Computed values

Hf3SiO8 (Cmmm) by revPBE → calculated band gap 2.75 eV
Pd2SeTe (P-6m2) by r²SCAN → calculated band gap 0.00 eV
Ga6P2AsSb3 (P3m1) by GGA-PBEsol → calculated band gap 0.00 eV
MgZn3O4 (Cm), +4.5% biaxial strain in the (001) plane, other dimensions held by GGA-PBE → calculated band gap 1.01 eV; vs lab value: Mg0.25Zn0.75O (alloy, wurtzite, P63mc): band gap = 3.8 eV (film, 300 K, optical absorption)
AuAlCl4 (R-3m) by DFT-LDA → calculated band gap 0.00 eV
Ga4SeS3, ultrathin sheet, +1.6% uniaxial strain in its plane, at right angles to a shortest lattice vector, other dimensions held by r²SCAN → calculated band gap 2.52 eV
Al2InN3 (Cmc21), -1.5% biaxial strain in the (001) plane by HSE06@PBE → calculated band gap 3.44 eV
WMoO6, sheet by HSE → calculated band gap 1.06 eV
rock-salt InN, +0.8% biaxial strain in the (001) plane by LDA+SOC → calculated band gap 0.00 eV; vs lab value: unstrained InN (phase not stated): band gap = 0.7 eV (approximate, revised value)
GeC (P63/mmc) by GFN1-xTB (tight binding) (remark: doubtful: it relaxed to a cell whose proportions differ from the given one's by over 8%) → calculated band gap 1.42 eV
L12 LaTl3 (Pm-3m) by GGA-PBE → calculated band gap 0.00 eV; vs lab value: band gap = 0 eV (AuCu3 type, a metal, no gap)
CdZnAl4O8 (F-43m), +4.5% uniaxial strain along [110] by PBE0@PBE → calculated band gap 5.23 eV
h-BN, +3% biaxial strain in the (0001) plane, other dimensions held by GFN1-xTB (tight binding) → calculated band gap 3.12 eV; vs lab value: unstrained BN (h-BN, P63/mmc): band gap = 6.1 eV
Ni6MnO8 (R-3m) by PW91 → calculated band gap 0.98 eV
Sc2PbHfO6 (R-3), at 3 GPa by GGA-PBE → calculated band gap 3.29 eV
Li2TaOsO6 (R3), +2.4% biaxial strain in the (0001) plane, other dimensions held by GGA-PBE → calculated band gap 0.00 eV